Calculations on Li₄SSe (space group R3̄m, no. 166) with LDA yield a hole mass (harmonic mean over directions) of 0.625 m_e.

Calculations on an atomically thin sheet of Zr₂SnPtS₈ (space group C2/m, no. 12) (1 ML) with PBE+D3(BJ) (remark: doubtful) yield a hole mass (harmonic mean over directions) of 0.587 m_e.

With revPBE, we obtain for CdInGaSe₄ (space group I4̄, no. 82) a hole mass (harmonic mean over directions) of 0.340 m_e, a shear modulus (Hill average) of 15.22 GPa, a Young's modulus (Hill average) of 38.51 GPa, an elastic constant C11 of 39.06 GPa, an elastic constant C12 of 21.94 GPa and an elastic constant C13 of 20.62 GPa.

Calculations on an atomically thin sheet of BN (space group P6̄m2, no. 187) (1 ML) with WC yield a hole mass (harmonic mean over directions) of 0.638 m_e.

With r2SCAN, we obtain for KNaAg₄S₃ (space group Cm, no. 8) (remark: doubtful: the gap is so narrow that the bands may be inverted) a hole mass (harmonic mean over directions) of 0.251 m_e.

With rSCAN, we obtain for BaSr₃Al₂Nb₂O₁₂ (space group I4mm, no. 107) (remark: doubtful) a hole mass (harmonic mean over directions) of 1.426 m_e.

Calculations on rhombohedral MoS₂ with LDA yield a hole mass (harmonic mean over directions) of 0.663 m_e. Measurements on MoS2 (2H, P63/mmc) find a hole mass of 0.8 m_e (in the basal plane, 20 K, ARPES).

Calculations on Al3As2P (space group I-4m2) with LDA yield a hole mass (harmonic mean over directions) of 0.292 m_e and a highest zone-centre vibration of the computed cell of 433.8 cm⁻¹.

With WC, we obtain for Mg2Zn5CdO8 (space group Pm) a hole mass (harmonic mean over directions) of 0.670 m_e and an energy of mixing from MgZn3O4 and MgCd3O4 in the Pm structure of 14.12 meV/atom.

Calculations on an atomically thin sheet of CuI (space group P3m1, no. 156) (3-layer-thick film) with LDA yield a hole mass (harmonic mean over directions) of 0.418 m_e.

Calculations on Li₃Ga₂AlS₆ (space group C2/m, no. 12) with PBE+D3(BJ) (remark: doubtful) yield a hole mass (harmonic mean over directions) of 0.591 m_e.

With rev-vdW-DF2, we obtain for SnGeSSe (space group Pmc2₁, no. 26) a hole mass (harmonic mean over directions) of 0.346 m_e.